r2SCAN predicts that CuTa (P4/nmm, tetragonal) has a density of states within about 0.2 eV of the Fermi level of 0.894 states/eV per atom and a mean Fermi velocity of 3.369 10⁵ m/s.

WC gives SnSi₂O₆ (C2, monoclinic) a volume of 13.3 Å³ per atom.

PBEsol gives MoReTaP₃ (Amm2, orthorhombic) a formation energy of -0.66 eV per atom.

PET-OMAD-S (machine-learned potential) gives VTaN₂ (Imm2, orthorhombic) (uniaxial strain ε = -1.5% along [010]) an energy relative to the unstrained cell of 4.558 meV/atom and a uniaxial stress, positive in tension of -10.35 GPa.

GFN1-xTB (tight binding) gives Al4PAs2Sb (Pmm2) a volume of 22.3 Å³ per atom.

PBEsol predicts that rock-salt barium sulfide (remark: without LO-TO splitting) has a highest zone-center phonon frequency of 147 cm⁻¹. In the lab, BaS (Fm-3m) shows a highest zone-centre phonon of 150 cm⁻¹ (infrared reflection TO mode).

PBE+D3(BJ) gives TiHfTe₄ (P-3m1, trigonal) (uniaxial strain ε = -1% along [11-20]) a lattice constant a of 3.789 Å, a lattice constant c of 12.96 Å, a density of 7.641 g/cm³, a mean distance to the nearest neighbour of 2.807 Å, a shortest distance from Ti to its first shell of neighbours of 2.760 Å and a longest distance from Ti to its first shell of neighbours of 2.767 Å.

PBE+D3 predicts that perovskite magnesium metagermanate has a volume of 9.6 Å³ per atom. In the lab, MgGeO3 (C2/c) shows a volume of 10.88 Å³/atom (293 K, diffraction).

optB88-vdW predicts that 1T-titanium diselenide (2 GPa) has a density of states within about 0.2 eV of the Fermi level of 0.287 states/eV per atom and a mean Fermi velocity of 3.747 10⁵ m/s.

r2SCAN gives WTaSe₄ (P-6m2, hexagonal) (ε_biax = +1% in the (0001) plane) a theoretical band gap of 0.00 eV.

PBE predicts that La3AlC (Pm-3m) (+3% biaxial strain in the (001) plane) has a density of states within about 0.2 eV of the Fermi level of 0.763 states/eV per atom, an energy relative to the unstrained cell of 17.46 meV/atom and a mean in-plane stress, positive in tension of 3.224 GPa.

PBEsol predicts that PdSb2 (C2/c) (-1.2% biaxial strain in the (001) plane) has an energy relative to the unstrained cell of 2.420 meV/atom and a mean in-plane stress, positive in tension of -1.315 GPa.

PBEsol predicts that Cu₃MnN (P4/mmm, tetragonal) (remark: not the ground state) has a net magnetic moment of 0.59 μB per atom.

PET-OMAD-S (machine-learned potential) gives Al₇Rh₃NbW (P312, trigonal) a lowest optical phonon at the zone centre (negative if imaginary) of 77.40 cm⁻¹.

WC predicts that Nb₂SrBaO₆ (P4/mmm, tetragonal) (remark: doubtful: it includes the strain energy of another functional's geometry) has a formation energy of -3.08 eV per atom.

PET-MAD-S 1.6 (machine-learned potential) gives Ca3MgF8 (Cmmm) a formation energy of -4.10 eV per atom.